compound & symmetry & theory & result & measured \\
\hline
cubic Zn$_{3}$N$_{2}$ & Ia$\bar{3}$ & r2SCANh & formation energy per atom 0.0 eV/atom & formation enthalpy = -23 kJ/mol (298 K, Kubaschewski thermochemical tables) \\
scheelite ZrGeO$_{4}$ & - & r2SCAN & mean linear thermal expansion coefficient at 300 K within the full quasi-harmonic approximation (r2SCAN) 4.9 ppm/K; percentage of the positive CTE contribution offset by negative-Grüneisen modes at 300 K (r2SCAN) 0.00 % & - \\
tetragonal AlIn$_{2}$Ti$_{5}$ & I4/mmm & r2SCAN+rVV10 & volume per atom 18 Å³ per atom & - \\
Ti3Sn7O20 & Cmmm & HSE06 & theoretical VBM–CBM gap 3.3 eV & - \\